2H-BaMnO3 (P63/mmc): theory against experiment

Highest zone-center phonon (calculated without LO-TO splitting): calculated: r2SCAN+U 667 cm⁻¹; r2SCAN 682.9 cm⁻¹; PBE 641.2 cm⁻¹; PET-OMat-S (machine-learned potential) 638.9 cm⁻¹; LDA 698.6 cm⁻¹ | lab: 663 cm⁻¹ (powder, 300 K, IR reflectivity); 660 cm⁻¹ (300 K, Raman scattering)
Volume: calculated: PBEsol 13.33 Å³/atom; r2SCAN 13.58 Å³/atom; r2SCAN+U 13.69 Å³/atom; r2SCAN+U+rVV10 13.47 Å³/atom; PBE 13.81 Å³/atom; MACE-MPA-0 (machine-learned potential) 14.44 Å³/atom; PET-OMat-S (machine-learned potential) 14.41 Å³/atom; HSE06 13.63 Å³/atom; r2SCAN+rVV10 13.35 Å³/atom; PBEsol+U 13.54 Å³/atom; MACE-MPA-0+D3(BJ) (machine-learned potential) 14.13 Å³/atom; PBE+U 14.15 Å³/atom; LDA 12.51 Å³/atom | lab: 13.54 Å³/atom (diffraction)
Lattice constant c: calculated: PBEsol 4.85 Å; PBE 4.926 Å; r2SCAN 4.877 Å | lab: 4.806 Å (hexagonal); 4.8 Å (BaNiO3 type, low-temperature form)